{"formula": "Al2S2Se", "sg": "I41md", "xc": "PET-OMAD-S (machine-learned potential)", "volume [Å³/atom]": 24.1}
{"formula": "Ru5Rh", "sg": "P-62m", "xc": "r2SCAN+SOC", "volume [Å³/atom]": 13.5}
{"formula": "Nb3MoW", "sg": "Cmcm", "xc": "HSEsol", "volume [Å³/atom]": 16.5}
{"formula": "Ti3MnFe2", "sg": "P4/mmm", "xc": "r²SCAN", "volume [Å³/atom]": 12.9}
{"formula": "Cd4ZnS4Se", "sg": "R3m", "case": "+2.4% biaxial strain in the (0001) plane", "xc": "r²SCAN", "volume [Å³/atom]": 25.5}
{"formula": "Mg5HgO6", "sg": "P-6m2", "xc": "SevenNet-0 (machine-learned potential)", "volume [Å³/atom]": 12.7}
{"formula": "α-cristobalite germanium dioxide", "sg": "P41212", "case": "uniaxially strained by +1.5% along [100]", "xc": "r2SCAN-L", "volume [Å³/atom]": 14.5, "experiment": "unstrained GeO2 (P42/mnm): volume = 9.20 Å³/atom (diffraction)"}
{"formula": "Pb5S3Se2", "sg": "R-3m", "case": "-1.5% uniaxial strain along [0001]", "xc": "r2SCAN+rVV10", "volume [Å³/atom]": 27.2}
{"formula": "Mg3SSe2", "sg": "Immm", "xc": "r2SCAN+rVV10", "volume [Å³/atom]": 19.3}
{"formula": "Ti6C", "sg": "P-31m", "xc": "PET-OMAD-S (machine-learned potential)", "volume [Å³/atom]": 15.2}
{"formula": "V4CuRe3As4", "sg": "I4mm", "xc": "HSEsol", "volume [Å³/atom]": 13.8}
{"formula": "magnesium tantalate", "sg": "C2/m", "xc": "SevenNet-0 (machine-learned potential)", "volume [Å³/atom]": 12.8, "experiment": "MgTa2O6 (P42/mnm): volume = 11.38 Å³/atom (diffraction)"}
{"formula": "MgScPt", "sg": "Cmcm", "case": "(001) in-plane biaxial strain of -1.5%", "xc": "rev-vdW-DF2", "volume [Å³/atom]": 18.4}
{"formula": "YHOSe", "sg": "P21/m", "case": "(001) in-plane biaxial strain of -1.5%", "xc": "WC", "volume [Å³/atom]": 16.0}
{"formula": "ScCuOSe", "sg": "P4/nmm", "xc": "PBEsol", "volume [Å³/atom]": 14.4}
{"formula": "Ta2V3Co", "sg": "R-3m", "xc": "PET-OMat-S (machine-learned potential)", "volume [Å³/atom]": 14.5}
{"formula": "ZrW2Si2", "sg": "P4/mbm", "xc": "BEEF-vdW", "volume [Å³/atom]": 15.9}
{"formula": "BaCuBiTe3", "sg": "P21/m", "xc": "r²SCAN", "volume [Å³/atom]": 34.1}
{"formula": "BeSnGe2P4", "sg": "I-4", "xc": "HSE06", "volume [Å³/atom]": 20.5}
{"formula": "Sr2AuCuAs2", "sg": "P-6m2", "xc": "WC", "volume [Å³/atom]": 23.3}
{"formula": "GeSi3", "sg": "Pmmn", "xc": "GFN1-xTB (tight binding)", "volume [Å³/atom]": 22.6}
{"formula": "MgVO3", "sg": "Cmcm", "case": "uniaxially strained by -2% along [001]", "xc": "HSE06", "volume [Å³/atom]": 13.7, "experiment": "unstrained MgVO3 (Cmmm): volume = 13.88 Å³/atom (diffraction)"}
{"formula": "Nb3IrNi2", "sg": "P4/mmm", "xc": "SevenNet-l3i5 (machine-learned potential)", "remark": "doubtful: it relaxed to a cell whose proportions differ from the given one's by over 8%", "volume [Å³/atom]": 15.3}
{"formula": "RbNaCdTe2", "sg": "I-4m2", "xc": "SevenNet-0+D3(BJ) (machine-learned potential)", "volume [Å³/atom]": 33.0}
{"formula": "Cs2KNaOI2", "sg": "Immm", "xc": "r²SCAN", "volume [Å³/atom]": 38.1}
{"formula": "tetragonal strontium carbide", "sg": "I4/mmm", "xc": "LAK", "volume [Å³/atom]": 19.4, "experiment": "volume = 19.09 Å³/atom (diffraction)"}
{"formula": "Y3Pt2Ga", "sg": "P4/mmm", "xc": "HSE06", "volume [Å³/atom]": 21.9}
{"formula": "SrCaSn", "sg": "Pnma", "xc": "CAM-B3LYP+SOC", "volume [Å³/atom]": 34.9, "experiment": "volume = 35.12 Å³/atom (diffraction)"}
{"formula": "MoPt3", "sg": "P63/mmc", "xc": "MACE-MPA-0 (machine-learned potential)", "volume [Å³/atom]": 15.2}
{"formula": "KGaSe2", "sg": "I4/mcm", "xc": "HISS", "volume [Å³/atom]": 26.3}
{"formula": "Co4FeRu3", "sg": "Im-3m", "xc": "SevenNet-l3i5 (machine-learned potential)", "volume [Å³/atom]": 11.9}
{"formula": "K3LuBrCl5", "sg": "P1", "xc": "PET-MAD-S 1.6 (machine-learned potential)", "volume [Å³/atom]": 32.6}